First-principles data

* 2H-CuScO2 in P63/mmc: SevenNet-l3i5 (machine-learned potential) volume per atom 13.0 Å3/atom; vs experimental value: volume = 12.77 Å³/atom (100 K, diffraction)
* cubic FeMo in Pm3̄m, No. 221, superlattice with a 1 + 1 repeat: DFT (PBE) volume per atom 13.6 Å3/atom
* ZrPtSi2 in Pmn21: DFT (PBEsol) volume per atom 15.5 Å3/atom
* trigonal WMoSe₂S₂ in P3m1, No. 156, superlattice with a 2 + 2 repeat: DFT-LDA volume per atom 18.2 Å3/atom
* monoclinic GaAlAsP in Pm, No. 6, superlattice with a 3 + 3 repeat: PET-OMat-S (machine-learned potential) volume per atom 22.2 Å3/atom
* tetragonal AlAg in P4/mmm, No. 123, superlattice with a 3 + 3 repeat: PET-OMAD-S (machine-learned potential) volume per atom 16.3 Å3/atom; vs experimental value: AlAg (R-3m): volume = 17.18 Å³/atom (diffraction)
* hexagonal Mn₂CoNiSi₂ in P6̄m2, No. 187, superlattice with a 1 + 1 repeat: PET-OMat-S (machine-learned potential) volume per atom 11.4 Å3/atom
* monoclinic Ta₂PSbS₂ in Cm, No. 8: DFT (PBE) volume per atom 19.6 Å3/atom
* tetragonal ordered InP₀.₅As₀.₅ in P4̄m2, No. 115: GFN1-xTB (tight binding) volume per atom 27.2 Å3/atom
* cubic SrF2 in Fm-3m: PET-MAD-S 1.6+D3(BJ) (machine-learned potential) volume per atom 16.1 Å3/atom; vs experimental value: volume = 16.26 Å³/atom (diffraction)
* LaScAg2O4 in P2/c, 2 + 2 superlattice: DFT (PBEsol) volume per atom 16.1 Å3/atom
* monoclinic Pt₂NiPdGe₂Si₂ in Pm, No. 6, superlattice with a 1 + 1 repeat: DFT (PBEsol) volume per atom 14.8 Å3/atom
* rhombohedral ordered Hg₀.₅Zn₀.₅Se in R3m, No. 160: MACE-MPA-0 (machine-learned potential) volume per atom 27.2 Å3/atom
* orthorhombic Ta₂CN in Pmm2, No. 25: DFT (PBE) volume per atom 11.2 Å3/atom
* tetragonal Cs₂Sn₂IBrCl₄ in P4/mmm, No. 123, superlattice with a 1 + 1 repeat: DFT (PBE) volume per atom 38.8 Å3/atom
* rhombohedral PdBrCl in R3m, No. 160, superlattice with a 1 + 1 repeat: rev-vdW-DF2 volume per atom 22.4 Å3/atom